compound  space group  system  functional  remark  result  measured
Rh2ZnAl intermetallic  P4/mmm  -  PET-MAD-S 1.6 (machine-learned potential)  -  shear modulus (VRH average) 100.2 GPa; E_VRH 253.8 GPa; C11 303.9 GPa; C12 120.8 GPa; C13 123.0 GPa; C33 289.3 GPa  -
ScRuNiIn intermetallic  F-43m  -  TPSS  -  cell volume per atom 15.7 Å3/atom  -
tantalum vanadium iridium oxide (TaVIr2O8)  Immm  +1% equibiaxial strain in (001)  r2SCAN+rVV10  -  DOS within ~0.4 eV of E_F 0.309 states/eV per atom; degree of spin polarisation around E_F 29.53 %; largest atomic spin magnetic moment 1.126 μB  -
SrSi2  P63/mmc  -  DFT-PBEsol  -  ab-plane ρ × λ 13.81 10⁻¹⁶ Ω m²; out-of-plane (c-axis) ρλ product 26.84 10⁻¹⁶ Ω m²; VRH Poisson's ratio 0.300; polycrystalline longitudinal elastic wave velocity v_l 5.159 km s⁻¹; transverse wave speed c_T in a polycrystalline solid 2.758 km s⁻¹; θ_D from the mean sound velocity 326.2 K  SrSi2 (P4332): Debye temperature = 380 K (polycrystal, from elastic constants, quoted from Hashimoto et al.)
RbNaLiP  R3m  -  PET-OMat-S (machine-learned potential)  -  cell volume per atom 29.0 Å3/atom  -
Ca3CoC4  C2/m  +0.5% biaxial strain in the (100) plane  DFT-PBEsol  -  DOS within ~0.2 eV of E_F 0.304 states/eV per atom; elastic strain energy 0.212 meV per atom; mean in-plane stress (negative in compression) 0.431 GPa  -
rubidium silver fluoride (RbAgF6)  R-3m  at 1.5 GPa  vdW-DF-cx  -  calculated E_g^dir 1.081 eV  -
FeRh2In intermetallic  P4/mmm  -1.5% [100] uniaxial strain  PBEsol+DMFT  -  largest long-lived d-shell local moment in the paramagnetic state 3.004 μB; instantaneous d-shell moment (maximum over sites) 3.130 μB  -
lead tin telluride (PbSnTe2)  R3m  +2.4% [1-100] uniaxial strain  CHGNet 0.3.0 (machine-learned potential)  -  cell volume per atom 34.7 Å3/atom  -
ZnGa4As4S  R3m  -  AM05  doubtful: it includes the strain energy of another functional's geometry  heat of formation -0.39 eV atom⁻¹  -
chalcopyrite CdSiP2  -  -  DFT-HSE06  -  calculated E_g^dir 2.031 eV  smallest direct gap = 2.71 eV (300 K, reflectance spectra)
silver gold telluride (AgAuTe2)  C2/m  -  DFT-r2SCAN  without LO-TO splitting  highest phonon wavenumber at q = 0 (without LO–TO splitting) 170 cm-1  -
ZnO  I4cm  -1.5% biaxial strain in the (110) plane  Tersoff (force field)  doubtful: it relaxed to a cell whose proportions differ from the given one's by over 8%  elastic strain energy 131.5 meV per atom; mean in-plane stress (negative in compression) -98.16 GPa  -
arsenopyrite-type IrN2  -  -  DFT-r2SCAN  -  cell volume per atom 9.2 Å3/atom  -
BaMgIn3  I-4m2  -  HISS  -  DOS within ~0.2 eV of E_F 0.261 states/eV per atom  -
ordered HgBr0.25Cl1.25I0.5  Fmm2  -  GW (G0W0@r2SCAN)  -  calculated electronic band gap 2.48 eV  -
HfTiMnRh intermetallic  P4mm  -  DFT-r2SCAN  -  heat of formation -0.55 eV atom⁻¹  -
hafnium tantalum boride (HfTaB4)  Pmmm  constrained to the HfZrB4 lattice  DFT-PBEsol  -  DOS within ~0.2 eV of E_F 0.254 states/eV per atom; free-carrier plasma energy averaged over all directions 6.551 eV; orientationally averaged ρλ figure of merit 9.602 10⁻¹⁶ Ω m²  -
Y3Ga2InN6  C2/m  -  DFT-PBEsol  -  lowest zone-centre optic mode frequency (negative when imaginary) -302.9 cm-1  -
Ga4NP2Sb  R3m  -  DFT-PBEsol  -  lowest zone-centre optic mode frequency (negative when imaginary) 38.38 cm-1  -
Hf3ZrSn2  P-4m2  -  vdW-DF-cx  -  cell volume per atom 22.0 Å3/atom  -
RuAu intermetallic  P-3m1  -  DFT-PBEsol  -  orientationally averaged ρλ figure of merit 7.590 10⁻¹⁶ Ω m²; ab-plane ρ × λ 5.875 10⁻¹⁶ Ω m²; out-of-plane (c-axis) ρλ product 18.23 10⁻¹⁶ Ω m²; VRH Poisson's ratio 0.363; polycrystalline longitudinal elastic wave velocity v_l 4.385 km s⁻¹; transverse wave speed c_T in a polycrystalline solid 2.031 km s⁻¹  -
MoNiAl2  Fm-3m  +2% biaxial strain in the (001) plane  MACE-MPA-0 (machine-learned potential)  -  lowest zone-centre optic mode frequency (negative when imaginary) 140.6 cm-1  -
lead beryllium tin telluride (PbBeSnTe3)  Imm2  -  DFT-r2SCAN  doubtful: it relaxed to a cell whose proportions differ from the given one's by over 8%  lowest zone-centre optic mode frequency (negative when imaginary) -313.2 cm-1  -